Benchmark for KBe2BO3F2 (R-3c)

Lattice constant c: calculated: GGA-PBEsol 37.6 Å; r²SCAN 36.86 Å | lab: 37.524 Å (298 K, diffraction); 37.11 Å (R-3c layered structure, 300 K, synchrotron powder XRD); 37.487 Å (291 K, diffraction)